Calculated properties

With PBE+U, we obtain for F9KNiZn3 (P-6c2) a net moment of 0.14 μB per atom.
With MACE-MPA-0 (machine-learned potential), we obtain for HfO6RuSr2 (I4/m) a lowest optical phonon at the zone centre (negative if imaginary) of -36.36 cm⁻¹.
With PET-OMat-S (machine-learned potential), we obtain for Au2In (P6_3/mmc) (remark: without LO-TO splitting) a top optical phonon of 134 cm⁻¹.
Calculations on PtSe4Ti (P-3m1) (-1% (0001) biaxial strain) with rev-vdW-DF2 yield a strain normal to the (0001) plane of 1.201 %.
Calculations on WMoN2 (Cc) with r²SCAN yield a lattice constant a of 5.737 Å, a lattice constant b of 10.04 Å, a lattice constant c of 5.663 Å, a density of 12.54 g/cm³, a mean distance to the nearest neighbour of 2.156 Å and a β of the conventional cell of 90.01 °.
Calculations on WNbO4 (Pmmm) (on the lattice of WIrO4) with GGA-PBEsol (remark: doubtful: the average over energy may be far from the value at the Fermi level itself, and can even change the other way) yield a density of states within about 0.4 eV of the Fermi level of 0.622 states/eV per atom.
With GW (G0W0 from PBEsol), we obtain for 3C-AlN a calculated smallest direct gap of 5.760 eV. As measured, AlN (F-43m) has a smallest direct gap of 5.93 eV (film, spectroscopic ellipsometry).
Calculations on LiMgPdAu (F-43m) with optB86b-vdW yield an energy of formation of -0.51 eV per atom.